Calculations on Ti4CN3 (Cmmm) with GGA-PBEsol yield an atomic volume of 9.4 Å^3/atom.

Calculations on Co2InGe (Fm-3m) with WC yield an atomic volume of 13.4 Å^3/atom.

With r²SCAN, we obtain for Sn3Si (Imm2) (at 1.5 GPa) an atomic volume of 30.2 Å^3/atom.

Calculations on C7H7ClN2O (P-1) with r2SCAN+D3(BJ) yield an atomic volume of 9.8 Å^3/atom.

With MACE-MPA-0 (machine-learned potential), we obtain for HfZr3O8 (P-4m2) an atomic volume of 11.6 Å^3/atom.

Calculations on Sc5SeTe4 (R-3m) with MACE-MPA-0 (machine-learned potential) yield an atomic volume of 24.6 Å^3/atom.

Calculations on Ir3Ru2 (I4/mmm) with r²SCAN yield an atomic volume of 14.0 Å^3/atom.

Calculations on CdPd5Zn2 (P42/mmc) with GGA-PBEsol yield an atomic volume of 14.7 Å^3/atom.

With GGA-PBEsol, we obtain for ScGe3O6H3 (R3m) an atomic volume of 13.4 Å^3/atom.

With r²SCAN, we obtain for ZrPo (P63/mmc) (+1.5% uniaxial strain along [1-100]) an atomic volume of 26.3 Å^3/atom. In the lab, unstrained ZrPo (P63/mmc) shows a volume of 24.30 Å³/atom (diffraction).

Calculations on CuGe2SeTe2 (Imm2) with GGA-PBEsol (remark: doubtful: it relaxed to a cell whose proportions differ from the given one's by over 8%) yield an atomic volume of 23.6 Å^3/atom.

Calculations on Ba3Nb2SnO9 (P-3m1) (-2% biaxial strain in the (10-10) plane) with SevenNet-0 (machine-learned potential) yield an atomic volume of 14.3 Å^3/atom.

Calculations on EuC2 (C2/c) with r²SCAN yield an atomic volume of 17.0 Å^3/atom.

Calculations on In2Al5Sb6As (R3m) (-3% biaxial strain in the (0001) plane) with r²SCAN yield an atomic volume of 28.8 Å^3/atom.

With r²SCAN, we obtain for TiW2CrN4 (P3m1) (P3m1 order with 4% unlike pairs) an atomic volume of 9.9 Å^3/atom.

Calculations on Pd4CuAgSn2 (P4/nmm) with GGA-PBEsol yield an atomic volume of 15.7 Å^3/atom.

With GGA-PBEsol, we obtain for Rh3Ag2Cu2 (I4mm) an atomic volume of 13.8 Å^3/atom.

Calculations on TiWS3Se (R3m) with rVV10 yield an atomic volume of 19.7 Å^3/atom.

Calculations on Rh4As4Te3Se (R3) with GGA-PBEsol yield an atomic volume of 18.9 Å^3/atom.

Calculations on titanium nitride bromide (R-3m) (+0.75% biaxial strain in the (0001) plane) with PET-OMat-S+D3(BJ) (machine-learned potential) yield an atomic volume of 16.2 Å^3/atom. Experiment gives unstrained TiNBr (Pmmn) a volume of 18.26 Å³/atom (diffraction).

With r²SCAN, we obtain for TaNi6Cd (P4/mmm) an atomic volume of 12.3 Å^3/atom.

Calculations on LiLa2AuO2S2 (P-4m2) with HSE yield an atomic volume of 18.0 Å^3/atom.

Calculations on CuMnO2 (P-1) (-1% biaxial strain in the (001) plane) with GGA-PBEsol yield an atomic volume of 11.0 Å^3/atom. Measurements on unstrained CuMnO2 (C2/m) find a volume of 11.38 Å³/atom (diffraction).

Calculations on NS2 (P-1) (at 4.5 GPa) with LDA yield an atomic volume of 14.6 Å^3/atom.